Q: What does PET-MAD-S 1.6+D3(BJ) (machine-learned potential) give for ScVO4 (scandium vanadate) in P2/c, #13 (-2.4% [010] uniaxial strain)?
A: The V/N is 10 Å³/atom.
In experiments on unstrained ScVO4 (I41/amd), the volume is 11.72 Å³/atom (diffraction).

Task: estimate the HSE result for ZrCo2P2 in P-3m1, #164.
Answer: V/N 14 Å³/atom

Task: estimate the GGA-PBEsol result for HfGeO4 (hafnium germanate) in Cmmm, #65 ((001)-plane biaxial strain: +3%).
Answer: V/N 11 Å³/atom
Measurements on unstrained HfGeO4 (I41/a) find a volume of 10.34 Å³/atom (diffraction).

Q: What does r²SCAN give for RbHS (rubidium hydrogen sulfide) in Cmcm, #63 (at 3 GPa)?
A: The V/N is 22 Å³/atom.